DFT results

Measurements on Mg2TiO4 (alloy, Fd-3m) find a highest zone-centre phonon of 728 cm⁻¹ (Raman spectroscopy). At the DFT-PBEsol level, inverse spinel dimagnesium titanate (space group Imma) (remark: without LO-TO splitting) shows a top zone-centre optical mode of 688 cm^-1.
At the DFT-r2SCAN level, Bi2Sb4O8Te (space group P-1) shows a lowest q = 0 optical phonon frequency ν_opt (minus sign if imaginary) of 35.79 cm^-1.
According to DFT-PBEsol, NiZrF6 (space group Fm-3m) (-0.75% biaxial strain in the (001) plane) has a lowest q = 0 optical phonon frequency ν_opt (minus sign if imaginary) of -53.73 cm^-1.
According to DFT-r2SCAN, LaAuSi2 (space group R-3m) (on the lattice of LaRhSi2) has a ρph(300 K) in the ab plane of 28.63 micro-ohm cm, a c-axis electron-phonon resistivity at 300 K of 42.03 micro-ohm cm, an electron-phonon coupling strength λ of 0.190 and an electronic mean free path at T = 300 K of 19.43 nm.
At the DFT-HSE06 level, ordered VNi2Al1.5Ga1.5 (space group I4/mmm) shows a density of states within about 0.4 eV of the Fermi energy of 0.353 states/eV per atom and an enthalpy of mixing ΔH_mix from the P4/mmm end members VNi2Al3 and VNi2Ga3 of -5.992 meV atom⁻¹.
According to DFT-PBEsol, CoHgC4N4Se3S (space group P1) (remark: without LO-TO splitting) has a top zone-centre optical mode of 2118 cm^-1.
According to r²SCAN+D3(BJ), Zr3SSe5 (space group P3m1) (+2% biaxial strain in the (0001) plane) has a lowest q = 0 optical phonon frequency ν_opt (minus sign if imaginary) of 20.74 cm^-1.
At the DFT-r2SCAN level, Al3P2As (space group I-4m2) (+0.5% biaxial strain in the (001) plane) shows a length of lattice vector a of 3.937 angstrom, a lattice parameter c of 16.53 angstrom, a ρ_calc of 2.823 g cm⁻³, an average nearest-neighbor distance of 2.394 angstrom, a minimum first-shell distance around Al of 2.384 angstrom and a first-shell Al bond distance (max.) of 2.440 angstrom.
At the HSEsol level, ordered Mg0.2Cd0.4Zn0.4S (space group Imm2) (-0.5% biaxial strain in the (001) plane) shows a calculated band gap of 2.71 eV.
At the DFT (LDA) level, Mn2P (dimanganese phosphide) (space group I4/mcm) (+3.6% shear strain between [001] and [110]) shows a lowest q = 0 optical phonon frequency ν_opt (minus sign if imaginary) of 198.0 cm^-1.
According to DFT-PBEsol, InGaBP3 (space group Cm) has a lowest q = 0 optical phonon frequency ν_opt (minus sign if imaginary) of 76.64 cm^-1, an orientation-averaged phonon thermal conductivity at 300 K of 27.43 W/(m K) and a lattice thermal conductivity (κxx + κyy + κzz)/3 at 300 K with one isotope per element of 27.96 W/(m K).
At the SevenNet-0 (machine-learned potential) level, CaNbB4 (space group P6/mmm) shows an incompressibility of 222 GPa.